La6OsI10 (P-1): theory against experiment

Volume
- experiment: 41.38 Å³/atom (293 K, diffraction)
- calculated, r2SCAN+rVV10: 41.75 Å³/atom
- calculated, PBE: 45.32 Å³/atom